- Ga5GeNi3 (P3m1, trigonal), spin-orbit: if heavy: r2SCAN meta-GGA Allen-Dynes logarithmic average frequency ωln (r2SCAN, any SOC correction included) 15.4 meV, clean-limit London penetration depth (r2SCAN, with any spin-orbit correction) 32 nm, ξ0 (clean limit, r2SCAN + any SOC correction) 2628 nm, product λ⟨ω²⟩ of EPC constant and mean square phonon frequency in r2SCAN, with any SOC correction 138 meV²
- orthorhombic platinum monogermanide: r2SCAN meta-GGA intermediate principal plasma energy normalized to the largest 0.88, solar absorptance of a flat surface 46 %, visible light transmission (VLT) at 10 nm film thickness 21 %, Q_LSP (−ε′/ε″) at 633 nm 0.00, spectral reflectance at 633 nm 48 %, variation of reflectance R with polarisation at 633 nm 5 points
- CrS3Y (Pnma, orthorhombic): r2SCAN meta-GGA formation energy from the elements -1.72 eV per atom
- Hg2Se3Zn3 (Pmm2, orthorhombic), gap: HSE06: r²SCAN+rVV10, with independent particles thickness giving an optical density (OD) of 3 at a wavelength of 193 nm 53 nm, real part of the film's complex refractive index at 193 nm 1.84, optical constant k of the film at 193 nm 2.01
- HfPbS3 (Cmcm, orthorhombic): r²SCAN+rVV10 total magnetic moment per atom 0.00 μB per atom
- zinc-blende indium(III) phosphide(110) surface (F-43m, cubic): r2SCAN meta-GGA ionization energy 5.39 eV; vs experiment: ionisation energy 5.85 eV ((110) face, photoemission)
- ordered Na1.5Li14.5Cu5Al11 (I-43m, cubic): r2SCAN meta-GGA calculated electronic band gap 0.00 eV
- CsAgSiTe3 (C2/m): r²SCAN+rVV10 formation energy from the elements -0.44 eV per atom
- Ca2Se7O16 (P1): r2SCAN meta-GGA K0 18 GPa
- CuSc2AsS2 (R3m): r2SCAN meta-GGA cell volume per atom 18.9 Å3/atom
- Be7SnTe8 (P3m1, trigonal): DFT (PBEsol) cell volume per atom 23.3 Å3/atom
- MoN4Ti4 (I4/m, tetragonal): r2SCAN meta-GGA ρ 6.10 g cm⁻³, energy relative to the most stable decomposition products 98 meV per atom, cohesive energy Ec 6.46 eV per atom, D(EF) 0.29 per eV per atom